Computed values

1. α-GeSe (space group Pnma), sheet, 1 monolayer: rev-vdW-DF2 IP 4.68 eV; vs experiment: GeSe (orthorhombic layered, Pnma): ionisation energy = 5.48 eV (XPS)
2. AlN2Sc (space group C2/m), neutral Al on the Sc site (site 1 of 2), 24-atom supercell: HSEsol calculated maximum bandgap in the neighbourhood of the Fermi energy 2.179 eV, calculated HOMO-LUMO gap 2.179 eV
3. (0001)-oriented Ag3Zn surface (space group P63/mmc), 11.6 Å thick film: DFT-LDA work function Φ 5.01 eV
4. AsS2Sb2 (space group C2/m), neutral Sb vacancy (5-fold site), 30-atom supercell: PBE+D3(BJ) average outward movement of the atoms coordinating the defect site 0.093 Å, maximum host-atom displacement Δr_max 0.326 Å
5. BiSScTe2 (space group R3m), sheet, number of layers: 2: PET-OMat-S+D3(BJ) (machine-learned potential) cleavage energy Ecl 0.67 J m-2
6. GePd5Pt3Si7 (space group Pm): DFT (PBE) (remark: doubtful: it includes the strain energy of another functional's geometry) enthalpy of mixing ΔH_mix from the Pm end members Pt8GeSi7 and Pd8GeSi7 -7.793 meV/atom
7. Au2PSbSi (space group Amm2): DFT (PBEsol) average volume per atom 21.2 Å³ per atom
8. Al2GaIn2N8Y3 (space group Cm), neutral interstitial Ga, supercell size: 32 atoms, reference: pure elements: DFT (PBEsol) defect formation energy 4.98 eV
9. LiMnNbO4 (space group P4322), neutral Mn vacancy, 28-atom supercell: PBE+U total magnetic moment per cell 13 μ_B, highest spin moment of any atom 4.613 μ_B
10. Pb3Y (space group Pm-3m): LDA (VWN) avg. Fermi velocity vF 5.715 10⁵ m/s
11. Se4TiZr (space group P2/m), neutral Zr on the Ti site, 24-atom supercell: PBE+D3(BJ) average outward movement of the atoms coordinating the defect site 0.095 Å, maximum host-atom displacement Δr_max 0.099 Å
12. NbSi4Ti (space group F222), Mn-on-Ti substitution, 1 in every 6 substituted: DFT (PBEsol) substitution energy E_sub 1.77 eV
13. (11-20)-oriented InN surface, 7.2 Å thick film: DFT (r2SCAN) IP 5.45 eV
14. HfTaAlC (space group P-3m1), Zn substituting for Al, 1 in 8: SevenNet-l3i5 (machine-learned potential) substitution energy E_sub 0.60 eV
15. ferroelectric LiTaO3 (space group R3c), (11-20) surface, 10.4 Å film: MACE-MPA-0 (machine-learned potential) specific surface energy 1.15 J m-2
16. Ge5N8Si (space group I-4): PET-OMat-S+D3(BJ) (machine-learned potential) compression modulus 200 GPa